rock-salt titanium(III) nitride (No. 225) (ε_[001] = -2%, uniaxial) was studied in GFN1-xTB (tight binding), where its cell volume per atom equals 9.1 Å³/atom. Experimentally, unstrained TiN (Fm-3m) has a volume of 9.49 Å³/atom (diffraction).
CaO<sub>4</sub>Zn<sub>3</sub> (No. 38) (-2% biaxial strain parallel to (010)) was studied in mBJ, where its m<sub>e</sub>* equals 0.41 m₀.